Within PBEsol, Cd4S2TeSe (Pm, #6) (periodic 1/1 multilayer) is found to have a ρ of 5.368 g/cm^3, an average nearest-neighbour interatomic distance of 2.575 Å, a lattice parameter a of 7.011 Å, a b-axis length of 4.287 Å, a unit-cell parameter c of 7.413 Å and a lattice parameter β (conventional cell) of 90.02 deg. Within r2SCAN, CaCl2-type CaBr2 (Pnnm, #58) is found to have a ρ of 3.344 g/cm^3, an average nearest-neighbour interatomic distance of 2.900 Å, a lattice parameter a of 6.591 Å, a b-axis length of 6.934 Å, a unit-cell parameter c of 4.344 Å and a mean separation ⟨d⟩ between bromine and its 3 closest neighbors of 2.905 Å. Experiment gives it a density of 3.353 g/cm³ (given as specific gravity) and a = 6.584, b = 6.871, c = 4.342 Å (diffraction, on the paper's own axes). Within PBE, NiCoAsP (P-3m1, #164) (periodic 2/2 multilayer) is found to have a ρ of 7.022 g/cm^3, an average nearest-neighbour interatomic distance of 2.344 Å, a lattice parameter a of 3.479 Å, a unit-cell parameter c of 10.08 Å, a mean separation ⟨d⟩ between arsenic and its 6 closest neighbors of 2.407 Å and a mean separation ⟨d⟩ between phosphorus and its 6 closest neighbors of 2.339 Å. ordered Al0.5Ga0.5N (P3m1, #156) (periodic 3/3 multilayer) was studied in PBEsol, where its ρ equals 4.735 g/cm^3, its average nearest-neighbour interatomic distance equals 1.913 Å, its lattice parameter a equals 3.149 Å, its unit-cell parameter c equals 15.28 Å, its mean separation ⟨d⟩ between gallium and its 4 closest neighbors equals 1.939 Å and its mean separation ⟨d⟩ between aluminum and its 4 closest neighbors equals 1.906 Å. Within PBEsol, sodium lanthanum tin oxide (NaLaSn2O6) (P4/mmm, #123) is found to have a ρ of 6.226 g/cm^3, an average nearest-neighbour interatomic distance of 2.175 Å, a lattice parameter a of 4.021 Å, a unit-cell parameter c of 8.173 Å and a mean separation ⟨d⟩ between tin and its 6 closest neighbors of 2.037 Å. Hf2Br3Cl3 (P-62m) was studied in PBE+D3(BJ), where its ρ equals 5.123 g/cm^3, its lattice parameter a equals 6.598 Å, its unit-cell parameter c equals 6.045 Å and its mean separation ⟨d⟩ between hafnium and its 8 closest neighbors equals 2.706 Å. Co2Ir2NiCu3 intermetallic (P2, #3) (periodic 1/1 multilayer) was studied in PBE, where its ρ equals 12.60 g/cm^3, its average nearest-neighbour interatomic distance equals 2.554 Å, its lattice parameter a equals 4.520 Å, its b-axis length equals 5.150 Å, its unit-cell parameter c equals 4.549 Å and its lattice parameter β (conventional cell) equals 110.7 deg. Within PBE, PdNiGeSi (Pm) is found to have a ρ of 7.665 g/cm^3, an average nearest-neighbour interatomic distance of 2.380 Å, a lattice parameter a of 5.509 Å, a b-axis length of 3.451 Å, a unit-cell parameter c of 6.057 Å and a lattice parameter β (conventional cell) of 90.04 deg. ordered LaBr1.5Cl1.5 (P-6, #174) (periodic 3/3 multilayer) was studied in r2SCAN, where its ρ equals 4.421 g/cm^3, its average nearest-neighbour interatomic distance equals 2.993 Å, its lattice parameter a equals 7.795 Å, its unit-cell parameter c equals 13.36 Å, its mean separation ⟨d⟩ between bromine and its 3 closest neighbors equals 3.115 Å and its mean separation ⟨d⟩ between chlorine and its 3 closest neighbors equals 2.981 Å. BaPBr (Cc, #9) was studied in PBEsol, where its ρ equals 4.347 g/cm^3, its average nearest-neighbour interatomic distance equals 2.703 Å, its lattice parameter a equals 9.493 Å, its b-axis length equals 4.822 Å, its unit-cell parameter c equals 9.299 Å and its lattice parameter β (conventional cell) equals 117.0 deg. HfSnH4 (R-3m) was studied in r2SCAN, where its ρ equals 7.175 g/cm^3, its average nearest-neighbour interatomic distance equals 2.067 Å, its lattice parameter a equals 3.313 Å, its unit-cell parameter c equals 22.00 Å and its mean separation ⟨d⟩ between tin and its 8 closest neighbors equals 2.757 Å. Within PBEsol, GaAlPAs (R3m, #160) (periodic 2/2 multilayer) is found to have a ρ of 3.912 g/cm^3, an average nearest-neighbour interatomic distance of 2.386 Å, a lattice parameter a of 3.936 Å, a unit-cell parameter c of 38.46 Å, a mean separation ⟨d⟩ between aluminum and its 4 closest neighbors of 2.410 Å and a mean separation ⟨d⟩ between gallium and its 4 closest neighbors of 2.407 Å.